Computed values

compound	space group	case	method	remark	theoretical energy gap [eV]	observed
beta-GaSe	P63/mmc	-	HSE06	-	1.72	band gap = 1.98 eV (295 K, optical absorption)
NbAsP	-	(100)-oriented slab, film thickness ~8 Å, plane indexed on the ordered lattice	PBEsol	-	0.00	-
A-type Y₂O₃	P3̄m1, trigonal	(0001) face, slab thickness = 11.8 Å	HSE06@PBE	-	5.74	bulk Y2O3 (bixbyite, Ia-3): band gap = 5.5 eV
tetragonal scheelite BiVO₄	I4₁/a, tetragonal	-	HSEsol	-	3.17	-
hexagonal WSi₂	P6₂22, hexagonal	-	HSE06	-	0.43	WSi2 (hexagonal, P6222): band gap = 0.4 eV (film, thermal gap from intrinsic region above 800 K, metastable phase, sheet resistivity vs temperature)
NaCl-type KH	-	(0 0 1) face, slab thickness = 16.8 Å	HSE06	doubtful: the cell, or its vacuum, may be too small for this result	3.81	-
Sn2S3Se	Imm2	(110) surface, 10.5 Å film	HSE06@PBE	-	1.49	-
NiCuAl	P3m1, trigonal	(112̄0) face, slab thickness = 4.0 Å	r²SCAN	-	0.00	-
SnGeSi₄O₁₂	C2, monoclinic	-	HSE06	-	5.61	-
InGaAl₂P₄	P3m1, trigonal	(112̄0) face, slab thickness = 9.8 Å	SCAN	-	1.84	-
Sn₂GeSiO₈	C2/m, monoclinic	-	PBEsol	-	1.05	-
TiPtSi	Pnma, orthorhombic	(0 1 0) face, slab thickness = 7.6 Å	PBE	-	0.00	-
CdS	P6₃/mmc, hexagonal	-	HSE06@PBE	-	1.50	CdS (P63mc): band gap = 2.4 eV (295 K)
YScInN3	Imm2	-	PBEsol	-	1.11	-
Cd3ZnS4	Cm	-	PBE0@PBE	-	3.03	-
L21 ScAu₂In	-	(1 1 0) face, slab thickness = 9.5 Å	WC	-	0.00	-